DD-r²SCANH run on orthorhombic lanthanum gallate (#62) finished: calculated widest gap in the density of states around EF = 6.404 eV, calculated E_LUMO − E_HOMO = 6.404 eV [expt.: band gap 4.4 eV]